Computed values

| Crystal | Space group | Case | Method | Remark | Result | experiment |
|---|---|---|---|---|---|---|
| Ti3Ni2(1 1 0) surface | #123 | 6.3 Å film | hybrid DFT (HSE06) | - | calculated energy gap 0.00 eV | - |
| Ti3W4 | - | (0001) film, about 13 Å thick ({111} on the underlying cubic axes), with Re for the outermost W | DFT-PBEsol | - | density of states N(E) averaged over approximately EF ± 0.2 eV 1.097 states/eV per atom | - |
| LaCoC(0 1 0) surface | #14 | 6.2 Å film | DFT (LDA) | - | IP 2.68 eV | - |
| Ta4WRu(1 1 0) surface | #123 | 9.0 Å film | r2SCAN+SOC | doubtful: it includes the strain energy of another functional's geometry | surface energy γ 2.95 J/m² | - |
| c-BN | - | - | hybrid DFT (HSE06) | - | calculated largest gap near EF 5.817 eV; calculated E_LUMO − E_HOMO 5.817 eV | band gap 6.4 eV (zincblende, 300 K, indirect) |
| V5S8 | #12 | Au_S defect (site 2 of 3), 1 in 16 | HISS | doubtful: the cell isn't fully relaxed | calculated largest gap near EF 1.288 eV; calculated E_LUMO − E_HOMO 1.288 eV; total spin magnetic moment of the cell 19 Bohr magnetons; largest local spin magnetic moment μ_spin 1.954 Bohr magnetons | - |
| chalcopyrite AgAlTe2 | - | Sn_Ag defect, 1 in 8 | DFT (r2SCAN) | - | calculated largest gap near EF 0.793 eV; calculated E_LUMO − E_HOMO 0.000 eV | undoped AgAlTe2 (I-42d): band gap 2.3 eV |
| Sc4AuSe3(1 1 0) surface | #13 | 9.8 Å film | r2SCAN+SOC | - | work function Φ 3.27 eV | - |
| FeGeOS | #19 | - | hybrid DFT (HSE06) | - | density of states N(E) averaged over approximately EF ± 0.4 eV 0.082 states/eV per atom; spin polarization near the Fermi level 94.16 %; largest local spin magnetic moment μ_spin 2.029 Bohr magnetons | - |
| Ti2TaZn(1 1 0) surface | #123 | 4.5 Å film | AM05 | - | work function Φ 3.75 eV | - |
| Hg3S2Se | #9 | In_Hg defect (site 1 of 3), 1 in 18 | DFT (r2SCAN) | - | cell parameter a 7.381 Å; lattice constant b 12.79 Å; unit cell dimension c 7.382 Å; mean distance between the dopant and its 4 nearest neighbours 2.536 Å; relative variation of the volume per atom 0.783 % | - |
| LiCu2TaSe3S | #8 | - | WC | - | heat of formation -0.64 eV atom⁻¹ | - |
| NpOS | #129 | - | DFT-PBEsol | - | heat of formation -2.21 eV atom⁻¹ | - |
| Ba2TiNbO6 | #225 | H_i^{0} defect, 30-atom cell, from the pure elements | r2SCAN+rVV10+SOC | - | defect formation energy 1.95 eV | - |
| Mg5Zn3O8 | #10 | - | PBE0 | - | calculated largest gap near EF 5.460 eV; calculated E_LUMO − E_HOMO 5.460 eV | - |
| Bi2Sb2S3Te3 | - | Pb_Bi defect in a sheet, 1 in 4 | SCAN+rVV10 | doubtful | work function Φ 5.44 eV | - |
| NiHgF6 | R-3 | - | r2SCAN+rVV10 | - | calculated largest gap near EF 1.703 eV; calculated E_LUMO − E_HOMO 1.703 eV | - |
| Ta5Cu4Ge4(1 0 1) surface | #87 | 6.9 Å film | HSE12s | doubtful: it includes the strain energy of another functional's geometry | surface energy γ 2.37 J/m² | - |
| TiAuZnGa | #47 | Zn_Ga^{0} defect, 32-atom cell, from the pure elements | DFT (r2SCAN) | - | defect formation energy 0.49 eV | - |
| ScCo2Mg | Cmcm | - | MACE-MPA-0 (machine-learned potential) | - | B0 105 GPa | - |
| NaSO4 | #2 | - | hybrid DFT (HSE06) | - | calculated minimum direct band gap 6.815 eV | - |
| HfGeO4 | P4/nbm | - | DFT (r2SCAN) | doubtful: the cell and its end members may not have kept one structure | alloy formation enthalpy from the Pbcn parent compounds GeO2 and HfO2 10.30 meV per atom | - |
| HgZn2S2Se(11-20) surface | #156 | 9.9 Å film | PET-MAD-S 1.6+D3(BJ) (machine-learned potential) | - | surface energy γ 0.48 J/m² | - |
| Mg7Sb | P-6m2 | neutral Mg vacancy (site 3 of 3), 48-atom cell, Mg-rich | vdW-DF-cx | doubtful: it includes the strain energy of another functional's geometry | defect formation energy 0.61 eV | - |